Computed values

Q: What does PBEsol0 give for Mg2Pb3S5 [R-3m] (+2% uniaxial strain along [1-100], other dimensions held)?
A: The calculated smallest direct gap is 1.798 eV, the energy relative to the unstrained cell is 2.791 meV/atom and the uniaxial stress, positive in tension is 1.965 GPa.

Task: estimate the LDA result for RhTiSc [P6̄2m, #189].
Answer: density of states within about 0.2 eV of the Fermi level 1.246 states/eV per atom

Q: What does PBEsol give for HfZr5N6 [P-6m2]?
A: The lowest optical phonon at the zone centre (negative if imaginary) is 76.77 cm⁻¹, the resistivity from phonons at 300 K (in the basal plane) is 29.75 μΩ cm, the resistivity from phonons at 300 K (along c) is 7.573 μΩ cm, the electron-phonon coupling constant λ is 0.348 and the electrons' mean free path at 300 K is 9.538 nm.

Q: What does HSE06 give for HgCd₅S₄Se₂ [P3̄m1, #164]?
A: The volume is 21.3 Å³/atom.

Task: estimate the MS-PBEl result for CdBe₂S₂Se [Cmc2₁, #36].
Answer: hole mass (harmonic mean over directions) 0.452 m_e

Task: estimate the PET-MAD-S 1.6 (machine-learned potential) result for RbNaHgF6 [P312].
Answer: volume 19.5 Å³/atom

Q: What does PET-MAD-S 1.6 (machine-learned potential) give for Al₂GaBAs₄ [P3m1, #156]?
A: The lowest optical phonon at the zone centre (negative if imaginary) is 62.04 cm⁻¹, the mean lattice thermal conductivity at 300 K is 26.54 W/(m K), the lattice thermal conductivity across the c axis at 300 K is 28.69 W/(m K), the lattice thermal conductivity along the c axis at 300 K is 22.24 W/(m K) and the mean lattice thermal conductivity at 300 K with a single isotope of each element is 26.84 W/(m K).

Task: estimate the PBEsol result for GaRhRuHf [F4̄3m, #216] (+4.5% biaxial strain in the (001) plane).
Answer: density of states within about 0.2 eV of the Fermi level 0.193 states/eV per atom, mean Fermi velocity 3.796 10⁵ m/s, energy relative to the unstrained cell 66.33 meV/atom and mean in-plane stress, positive in tension 15.02 GPa

Task: estimate the LDA result for CoBiS [Pmn21].
Answer: density of states within about 0.2 eV of the Fermi level 0.423 states/eV per atom, shear modulus (Hill average) 66.13 GPa, Young's modulus (Hill average) 168.1 GPa, Poisson's ratio (Hill average) 0.271, longitudinal speed of sound in a polycrystal 4.697 km/s and transverse speed of sound in a polycrystal 2.632 km/s

Q: What does LDA give for CdMn₃N [Pm3̄m, #221] (remark: not the ground state; without LO-TO splitting)?
A: The highest zone-center phonon frequency is 591 cm-1.

Task: estimate the BLYP+D3(BJ) result for copper(III) fluoride [P6₃22, #182] (-3% biaxial strain in the (10-10) plane).
Answer: volume 10.8 Å³/atom

Q: What does r2SCAN give for Hg₆MgSe₅Te₂ [R3m, #160] (-2.4% biaxial strain in the (0001) plane, other dimensions held)?
A: The lowest optical phonon at the zone centre (negative if imaginary) is 10.40 cm⁻¹.

Task: estimate the r2SCAN result for AgRuMo₂ [P4mm, #99].
Answer: volume 15.7 Å³/atom

Task: estimate the BEEF-vdW result for TaNbSi2P2 [P4mm].
Answer: volume 15.2 Å³/atom

Task: estimate the DD-RSH-CAM result for YGaO2S [P4mm] (on the lattice of YAlO2S).
Answer: calculated band gap 4.57 eV

Task: estimate the DD-r²SCANH result for Ge₂SeS [Pmc2₁, #26].
Answer: calculated band gap 1.61 eV
Experiment gives Ge2SeS (alloy, Pnma) a band gap of 1.28 eV (optical absorption).

Task: estimate the HSE06 result for Zn₃HfMg₂ [P4/mmm, #123].
Answer: density of states within about 0.2 eV of the Fermi level 0.304 states/eV per atom

Task: estimate the SOGGA result for LiBSe₂ [I4̄2d, #122].
Answer: mean electronic relative permittivity 6.431, long-wavelength refractive index (mean over directions) 2.536 and birefringence (extraordinary less ordinary index) 0.024

Q: What does PBEsol give for AuPt [Pmmn]?
A: The lowest optical phonon at the zone centre (negative if imaginary) is 69.85 cm⁻¹.

Q: What does optB88-vdW give for FrPtF6 [R-3m]?
A: The density of states within about 0.4 eV of the Fermi level is 0.984 states/eV per atom.

Q: What does r2SCAN give for NbLaSe₄ [I4₁/a, #88] (remark: doubtful)?
A: The static dielectric constant is 23.6.

Q: What does PET-OMat-S (machine-learned potential) give for Hg₄Mg₂Se₃S₃ [P1, #1]?
A: The formation energy is -0.54 eV/atom.

Q: What does PBEsol give for barium yttrium oxide [Fd3̄m, #227]?
A: The static dielectric constant is 15.6.

Task: estimate the WC result for Sn₄Ag₄CaBa [Cmmm, #65] (remark: doubtful: it includes the strain energy of another functional's geometry).
Answer: formation energy -0.38 eV/atom

Task: estimate the r2SCAN result for InTlFr₂Br₆ [Fm3̄m, #225].
Answer: formation energy -1.56 eV/atom

Task: estimate the PET-OMAD-S (machine-learned potential) result for In3AuAs4 [I-42m].
Answer: shear modulus (Hill average) 6.54 GPa, Young's modulus (Hill average) 18.91 GPa, elastic constant C11 60.55 GPa, elastic constant C12 54.27 GPa, elastic constant C13 55.06 GPa and elastic constant C33 66.27 GPa

Task: estimate the r2SCAN result for PdAg [P4/nmm, #129] (4 + 4 superlattice).
Answer: phonon-limited resistivity at 300 K 11.7 μΩ cm

Task: estimate the LDA result for half-Heusler SnAlLi.
Answer: longitudinal speed of sound in a polycrystal 4.935 km/s, transverse speed of sound in a polycrystal 2.961 km/s and elastic Debye temperature 353.5 K

Q: What does r2SCAN give for 2H-CuGaO2 [P63/mmc]?
A: The calculated band gap is 1.31 eV.
Experimentally, CuGaO2 (delafossite) has an optical gap of 3.6 eV (direct absorption edge).

Q: What does vdW-DF-cx give for Li₂NaAs [Fm3̄m, #225] (remark: without LO-TO splitting)?
A: The highest zone-center phonon frequency is 328 cm-1.

Q: What does r2SCAN give for WPt2Cu [P4/mmm] (+1.5% biaxial strain in the (100) plane) (remark: without LO-TO splitting)?
A: The highest zone-center phonon frequency is 200 cm-1.

Q: What does r2SCAN give for IrCuAl4 [C2/m]?
A: The formation energy is -0.43 eV/atom.